Calculated properties

Ni2GeO4 (space group Fd-3m), at 4 GPa
functional: r2SCAN meta-GGA
net spin moment: 0.6 μB per atom

NaCrTiS4 (space group Cm), at 2.5 GPa
functional: HSE06 hybrid DFT
net spin moment: 0.4 μB per atom

Pb5C4Ge (space group I-4m2)
functional: DFT (PBEsol)
E_f: 1.3 eV/atom

SnCd2S3 (space group P-3m1), lattice fixed to that of Pb2SnS3
functional: DFT (PBEsol)
remark: doubtful: the gap is so narrow that the bands may be inverted
CBM effective mass: 0.21 m_e

AlGaRb2O4 (space group I-4)
functional: DFT (PBEsol)
calculated minimum direct band gap: 3.580 eV

TiCsO6I (space group P312), ε_biax = -3% in the (0001) plane
functional: r2SCAN+D3(BJ)
energy relative to the unstrained structure: 21.64 meV/atom
direction-averaged in-plane stress σip (positive for tension): -6.857 GPa

YLiO2 (space group P63/mmc)
functional: DFT (PBEsol)
cell volume per atom: 15 Å³/atom
measured: YLiO2 (P21/c): volume = 12.87 Å³/atom (diffraction)

Cd6SSeTe4 (space group P3m1)
functional: r2SCAN+rVV10
cell volume per atom: 25 Å³/atom

SrB2ZrS3O3 (space group P1)
functional: MACE-MPA-0 (machine-learned potential)
cell volume per atom: 17 Å³/atom

potassium iodate (space group Pmn2_1)
functional: r2SCAN meta-GGA
remark: without LO-TO splitting
top zone-centre optical mode: 800 cm^-1

AlB2-type manganese diboride (space group P6/mmm), [0001], [11-20] shear strain component = +3.38%
functional: HISS
calculated Eg: 0.0 eV
measured: unstrained MnB2 (P6/mmm): band gap = 0 eV (a metal, no gap)

magnesium hexafluorotitanate (space group Fm-3m)
functional: DFT-LDA
B0: 95 GPa

CdInF3 (space group Pm-3m)
functional: mBJ
orientationally averaged effective hole mass (harmonic average): 2.215 m_e

Lu4PbBaO8 (space group Amm2), ε_biax = -1.5% in the (001) plane
functional: r2SCAN meta-GGA
calculated minimum direct band gap: 3.432 eV

Sn4CuPd2 (space group R-3m), [0001], [1-100] shear strain component = +5.4%
functional: r2SCAN meta-GGA
mean nearest-neighbour distance: 2.655 Å
minimum first-shell distance around Pd: 2.596 Å
largest Pd–ligand distance in the first coordination shell: 2.861 Å

rock-salt magnesium oxide
functional: PET-OMAD-S (machine-learned potential)
cell volume per atom: 9 Å³/atom
measured: volume = 9.35 Å³/atom (300 K, diffraction)

Nb6Mo5W (space group Imm2)
functional: PET-MAD-S 1.6 (machine-learned potential)
B0: 148 GPa

baddeleyite-type titanium dioxide (space group P2_1/c), ε_biax = -1.5% in the (001) plane
functional: DFT (PBEsol)
remark: without LO-TO splitting
top zone-centre optical mode: 807 cm^-1
measured: unstrained TiO2 (rutile, P42/mnm): highest zone-centre phonon = 826 cm⁻¹ (single crystal, B2g mode)

Al4PAs3 (space group Amm2)
functional: DFT (PBEsol)
remark: without LO-TO splitting
top zone-centre optical mode: 400 cm^-1

MoN (space group P63/mmc)
functional: PET-OMat-S (machine-learned potential)
lowest zone-centre optic mode frequency (negative when imaginary): 108.9 cm^-1

AgBS2 (space group Cc), at 4 GPa
functional: r2SCAN0
calculated Eg: 2.6 eV

chalcopyrite CuBSe2 (space group I-42d)
functional: HSE06 hybrid DFT
calculated Eg: 2.4 eV

AlGa2In2P5 (space group Imm2)
functional: r2SCAN+D4
remark: doubtful
CBM effective mass: 0.39 m_e

BaSrLaTaO6 (space group R3)
functional: r2SCAN meta-GGA
highest Γ-point phonon frequency of the simulation cell: 777.5 cm^-1
mixing enthalpy with respect to R-3 Ba2LaTaO6 and R-3 Sr2LaTaO6: 5.725 meV/atom